First-principles data

At the DFT (PBE) level, cubic double perovskite Sr₂NiMoO₆ (pressure: 4.5 GPa) shows a maximum local spin moment of 1.570 μB. In experiments on Sr2NiMoO6 (I4/m) at ambient pressure, the ordered moment is 1.88 μB (for Ni, 20 K, neutron powder diffraction).